DFT results

* YbKO2 in I-42d, No. 122: the Hubbard-I limit (on PBEsol, with multiplets scaled to measurement) Hubbard-I lanthanide valency 3, energy to transfer an electron from the filled bands into the 4f shell 4.4 eV
* Hg2CsCl5 in C2/m, No. 12: an optimally tuned hybrid (PBE-based) tuned short-range Hartree–Fock exchange fraction 39.3 %, spatial spread of the Wannier orbital on which the hybrid functional is tuned 1.55 Å²
* Al2Re2VTa3 in C2, No. 5: r²SCAN E_f -0.3 eV/atom
* CrRbF3 in Cmcm, No. 63: r²SCAN+U net magnetic moment μ 0.0 μB per atom
* Al4Ba3Ge4 in P-6m2, No. 187: r²SCAN net magnetic moment μ 0.0 μB per atom
* Rb5SbO4F2 in Amm2, No. 38: r²SCAN+rVV10 net magnetic moment μ 0.0 μB per atom
* MgLiCsI4 in I222, No. 23: HSE calculated bandgap 5.0 eV
* Bi2Mn2Se5 in P-3m1: r²SCAN volumetric mass density 6.01 g cm⁻³, E_compound − E_competing phases 20 meV per atom, cohesion energy 3.27 eV/atom
* Tl2ZnF4 in I4/mmm: r²SCAN atomic volume 17 A^3/atom
* PbZrF6 in Pmma: HSE calculated bandgap 5.8 eV
* ZnAg5Pm in I-4m2, No. 119: r²SCAN (remark: 4f levels left out) calculated bandgap 0.0 eV
* titanite-type CaSi2O5 in C2/c, No. 15: GGA-PBE calculated bandgap 4.8 eV